{"formula": "half-Heusler ErNiSb", "sg": "F-43m", "expt.": "volume = 20.55 Å³/atom (diffraction)", "xc": "PBEsol", "mean atomic volume [Å3/atom]": 20.4}